Computed values

Within DFT-PBE, Cu3Fe5 [I4/mmm, #139] (remark: doubtful) is found to have a density of electronic states g(E) within roughly 0.2 eV on either side of the Fermi level of 0.841 states/eV per atom.

nitratine (sodium nitrate) (8 GPa) was studied in DFT (LDA) (remark: doubtful), where its directional harmonic mean hole mass ⟨1/mh*⟩⁻¹ equals 6.512 mₑ.

Within DFT-PBEsol, RuPdZnPb [P4mm] is found to have a density of electronic states g(E) within roughly 0.2 eV on either side of the Fermi level of 0.431 states/eV per atom and a mean Fermi velocity ⟨vF⟩ of 4.786 10⁵ m/s.

Al2Ru [Fddd, #70] (uniaxially strained by -1% along [100]) was studied in PET-MAD-S 1.6 (machine-learned potential), where its total energy per atom referenced to zero strain equals 1.369 meV per atom and its uniaxial stress σ (positive in tension) equals -3.227 GPa.

Within HSEsol, ordered SnS0.5Se0.5 [R-3m, #166] (at the lattice parameters of Ge2SSe) (remark: doubtful: the step to a band edge, which was taken from another method's bands, may not hold here) is found to have a computed band gap of 0.24 eV.

WCoGe2Si2 [P4/mmm] was studied in DFT-PBEsol, where its ρλ along the c-axis equals 22.06 10⁻¹⁶ Ω m², its VRH shear modulus G equals 102.2 GPa, its polycrystalline Young's modulus (Hill) equals 259.3 GPa, its elastic constant C11 equals 324.1 GPa, its elastic constant C12 equals 129.4 GPa and its elastic constant C13 equals 105.1 GPa.

Within DFT (LDA), Ni6PdMn [P4/mmm, #123] (remark: doubtful) is found to have an E_f of 0.03 eV atom⁻¹.

Within DFT-PBEsol, AlInSc2N4 [R-3m, #166] (uniaxially strained by -2% along [0001]) (remark: without LO-TO splitting) is found to have a maximum zone-center phonon frequency (no LO-TO splitting) of 679 cm⁻¹.

ordered WS0.5Se1.5 [C2/m, #12] (biaxial ε∥ = +1%, (100) plane) was studied in MACE-MPA-0+D3(BJ) (machine-learned potential), where its total energy per atom referenced to zero strain equals 3.004 meV per atom and its average in-plane stress (σxx + σyy)/2 (tensile > 0) equals 2.388 GPa.

Within DFT-PBE, PbTiCSn [P3m1] is found to have a density of electronic states g(E) within roughly 0.2 eV on either side of the Fermi level of 0.629 states/eV per atom and a mean Fermi velocity ⟨vF⟩ of 2.650 10⁵ m/s.

Within DFT-PBE, ordered Ta0.25Nb0.75Se2 [P2/m, #10] (remark: doubtful: it includes the strain energy of another functional's geometry) is found to have an E_f of -0.67 eV atom⁻¹.

Within DFT (r2SCAN), ordered CdTe0.75Se0.25 [P-43m, #215] (biaxial ε∥ = +3%, (111) plane) is found to have a total energy per atom referenced to zero strain of 12.81 meV per atom and an average in-plane stress (σxx + σyy)/2 (tensile > 0) of 2.103 GPa.

Within DFT-PBEsol, BiFePb2O6 [Fm-3m, #225] (5 GPa) (remark: not the ground state) is found to have a density of electronic states g(E) within roughly 0.2 eV on either side of the Fermi level of 0.276 states/eV per atom, a spin polarisation near the Fermi level of -79.72 % and a largest atomic spin magnetic moment of 2.320 μB.

Within DFT-PBE, AlGa2N3 [P-3m1, #164] (8 GPa) is found to have a computed band gap of 1.68 eV. In the lab, AlGa2N3 (alloy, P63mc) shows a band gap of 4.09 eV (film, photoluminescence peak).

Zn2SSe [P3m1] (+3% biaxial strain in the (11-20) plane) was studied in DFT (r2SCAN), where its electron effective mass equals 0.15 mₑ.

Within hybrid DFT (HSE06), PbGeO2 [P4/nmm, #129] is found to have a computed band gap of 1.84 eV.

HfZnO3 [R3c, #161] was studied in LDA+U, where its computed band gap equals 3.78 eV.

Cd3In2GeO8 [Cm] (+1.5% biaxial strain in the (001) plane) was studied in SevenNet-0 (machine-learned potential), where its total energy per atom referenced to zero strain equals 2.469 meV per atom and its average in-plane stress (σxx + σyy)/2 (tensile > 0) equals 1.556 GPa.

tetragonal rutile stannic oxide (+3.6% shear, axes [100] and [001]) was studied in rigid-ion Morse (force field), where its total energy per atom referenced to zero strain equals 6.068 meV per atom and its shearing stress equals 4.508 GPa.

Within DFT-PBEsol, scandium niobate (ScNbO4) [P-4m2, #115] (3 GPa) is found to have a change in cell volume of -1.570 %.

Within DFT (LDA), SnVS2Se2 [P3m1, #156] (biaxial ε∥ = -0.8%, (0001) plane) is found to have a density of electronic states g(E) within roughly 0.2 eV on either side of the Fermi level of 0.356 states/eV per atom, a spin polarisation near the Fermi level of 81.38 % and a largest atomic spin magnetic moment of 1.381 μB.

Within DFT-PBEsol, ordered Ta0.2Nb0.8 [Fmmm, #69] (at the lattice parameters of TaMo4) is found to have a density of electronic states g(E) within roughly 0.2 eV on either side of the Fermi level of 1.343 states/eV per atom.

Within DFT-PBEsol, ReW3O12 [Amm2, #38] is found to have a computed band gap of 0.00 eV.

Within PET-OMat-S (machine-learned potential), VNbO5 [Pmn21, #31] is found to have a V/N of 13.8 Å3/atom.

Hf2SnZrSi2O12 [C2, #5] was studied in HSE06@PBE, where its computed minimum vertical band gap equals 5.765 eV.

PbGe2SnTe5 [P3m1] (+2% biaxial strain in the (0001) plane, other dimensions held) was studied in rev-vdW-DF2, where its mean nearest-neighbor separation equals 2.993 angstrom, its minimum first-shell distance around Pb equals 3.055 angstrom and its longest Pb–neighbour distance in the first coordination sphere equals 3.055 angstrom.

Within HSE06@PBE, ordered GaTe0.125Se0.875 [P3m1, #156] is found to have a computed minimum vertical band gap of 1.218 eV.

Within DFT-PBEsol, SnAuAg [I4/mmm, #139] is found to have an elastic constant C33 of 130.5 GPa, an elastic constant C44 of 28.30 GPa, a Poisson's ratio (Voigt–Reuss–Hill average) of 0.385, a polycrystalline longitudinal sound velocity of 3.336 km/s, a polycrystalline transverse sound velocity of 1.444 km/s and an elastic Debye temperature θD of 179.7 K.

Within PBE+U, double perovskite barium ferromolybdate is found to have an E_f of -2.54 eV atom⁻¹.

Within DFT-PBEsol, TiWHf2O8 [Cmm2, #35] (uniaxially strained by -3.6% along [001]) is found to have a density of electronic states g(E) within roughly 0.4 eV on either side of the Fermi level of 0.384 states/eV per atom, a spin polarisation near the Fermi level of 39.26 %, a largest atomic spin magnetic moment of 0.837 μB, a total energy per atom referenced to zero strain of 15.44 meV per atom and a uniaxial stress σ (positive in tension) of -10.80 GPa.

GeHf2N4 [Pm, #6] was studied in PET-OMAD-S (machine-learned potential) (remark: without LO-TO splitting), where its maximum zone-center phonon frequency (no LO-TO splitting) equals 874 cm⁻¹.

Within DFT (r2SCAN), Pb2ScSbO6 [P4/mmm, #123] (ordering with P4/mmm symmetry, 33% of pairs unlike) is found to have a V/N of 13.3 Å3/atom.